First-principles data

Q: What does PBEsol give for cubic perovskite STO?
A: The electron effective mass is 0.54 m_e.
Measurements on it find an electron mass of 1.8 mₑ (roughly, a density-of-states mass, at light doping, below 9 K, from the electronic specific heat, on Nb-doped single crystals).

Task: estimate the revPBE result for SiC7 (#215).
Answer: electron effective mass 0.41 m_e

Task: estimate the PBEsol result for TiHfLaLiO6 (#216).
Answer: electron effective mass 0.60 m_e

Task: estimate the PBEsol result for geikielite (MgTiO3) (R-3) (at 2.5 GPa) (remark: doubtful).
Answer: electron effective mass 3.62 m_e

Task: estimate the PBEsol result for YSc2In3N6 (C2/m) (+1% biaxial strain in the (010) plane) (remark: doubtful).
Answer: electron effective mass 0.21 m_e

Q: What does r2SCAN give for HfSi5N8 (I-4)?
A: The electron effective mass is 0.45 m_e.

Q: What does r²SCAN+D3(BJ) give for In8Se5S3 (#156)?
A: The electron effective mass is 0.15 m_e.

Task: estimate the LAK result for LuNbO4 (P-4m2) (on the lattice of ScNbO4) (remark: doubtful).
Answer: electron effective mass 0.73 m_e